Calculated properties

Sc3Ti3N5 (R3m, rhombohedral); r2SCAN meta-GGA; compression modulus 214 GPa
CaHo2MgSe4 (I4/mmm), face: (0 0 1); r2SCAN meta-GGA; area-averaged γ of the equilibrium crystal shape (ECS) 0.54 J/m^2; flatness of the equilibrium crystal shape 1; elongation of the equilibrium crystal shape 1.08; Wulff shape sphericity Ψ 0.84; 5 nm particle formation energy -1.769 eV atom⁻¹; area fraction of {001} facets in the Wulff shape 31 %
MgZnSiO4 (Pnma, orthorhombic); HSEsol; cell volume per atom 10.3 Å³ per atom
Li16Zn8Al16Se37S2 (P1); r2SCAN+rVV10; cell volume per atom 22.7 Å³ per atom
AgCu2AsS4 (I-4, tetragonal); an optimally tuned hybrid (PBE-based, with a spin-orbit correction); computed E_g,dir − E_g,fund (OT hybrid functional) 0.00 eV
SrSnF6 (P-31c, trigonal); r2SCAN meta-GGA; vertical energy gap from the conduction band edge to the next band up 0.95 eV; smallest energy separation to the next band among states near the valence band maximum 0.00 eV; smallest principal effective mass of holes 41.83 m_e; energy separation between the VBM and the opposite-spin valence band edge 0.00 eV; energy separation between the highest and second-highest valence bands at the VBM k-point 0.00 eV
2H-NbTe2 (P63/mmc); r2SCAN+rVV10; cell volume per atom 27.4 Å³ per atom [measured: NbTe2 (C2/m): volume = 26.20 Å³/atom (diffraction)]
Ni3Ta7O19 (P6_3/m, hexagonal); r2SCAN meta-GGA (remark: the magnetic order is undecided); maximum atomic magnetic moment μ_max 0.91 μ_B; saturation magnetization 0.10 T; energy of the lowest non-ferromagnetic order relative to the ferromagnetic state 0.0 meV per magnetic atom
TiSi2O6 (C2); r2SCAN+U; computed E_g 4.85 eV
Al2SiB2 (P6_3mc, hexagonal); r2SCAN meta-GGA; cell volume per atom 12.6 Å³ per atom
Ge2As4S9F2 (C2/m); HSE06+D3; computed min. direct gap 2.07 eV; crystal density 3.27 g cm⁻³
Al4Si3O12 (C2/c); r2SCAN meta-GGA; computed min. direct gap 6.14 eV
Sr7Cu16CdSi8Se32(010) surface (C2, monoclinic); r2SCAN meta-GGA; E_surf 0.22 J/m^2
WTcIr2 (Ama2, orthorhombic); r2SCAN meta-GGA; current spin polarization (I_maj − I_min)/(I_maj + I_min) 0.00 %; ω_p,min over all directions 3.64 eV; intraband plasma frequency maximised over crystal directions 4.37 eV; resistivity–mean free path product 14.8 10⁻¹⁶ Ω m²; resistivity–mean free path product along the most favorable axis 12.0 10⁻¹⁶ Ω m²; resistivity scaling figure of merit ρ_0 × λ (worst axis) 17.5 10⁻¹⁶ Ω m²
ZrZnTl (P63/mmc); r2SCAN meta-GGA; net magnetic moment μ 0.00 μB per atom
CaGe4O9 (P321, trigonal); r2SCAN meta-GGA; crystal density 4.60 g cm⁻³; formation energy with respect to competing phases 54 meV/atom; cohesive energy (E_coh) 5.11 eV atom⁻¹ [measured: CaGe4O9 (hexagonal): density = 4.61 g/cm³]
Lu2MgPtO6 (P21/c); r2SCAN meta-GGA; crystal density 9.90 g cm⁻³; formation energy with respect to competing phases 42 meV/atom; cohesive energy (E_coh) 6.05 eV atom⁻¹
NiW5Mo2S14 (P1, triclinic); r2SCAN+rVV10; cell volume per atom 17.5 Å³ per atom
Ti7Ta2Sn2C6As2 (P2/m, monoclinic); r2SCAN meta-GGA; cell volume per atom 13.4 Å³ per atom
La2Y68Hf3Mo11O144 (P1, triclinic); r2SCAN meta-GGA; formation energy -3.57 eV atom⁻¹
Ta3GaGe4As (C2, monoclinic); r2SCAN meta-GGA; shear modulus G 113 GPa; Young's modulus (Y) 274 GPa
BaSrGaTaO6(110) surface (F-43m, cubic); r2SCAN meta-GGA; E_surf 1.32 J/m^2
YCo2Al3Si2O12 (I4_1/acd, tetragonal); r2SCAN+U; cell volume per atom 9.9 Å³ per atom
AgAl4O7 (C2/m), compare: mixture; RPBE; RPBE equilibrium volume 11.07 Å³ per atom; formation energy computed using the RPBE functional -2.284 eV atom⁻¹